DFT results

rock-salt gallium arsenide (Fm-3m) by revPBE+D3(BJ) → average volume per atom 18.5 Å³ per atom [observed: GaAs (F-43m): volume 22.59 Å³/atom (diffraction)]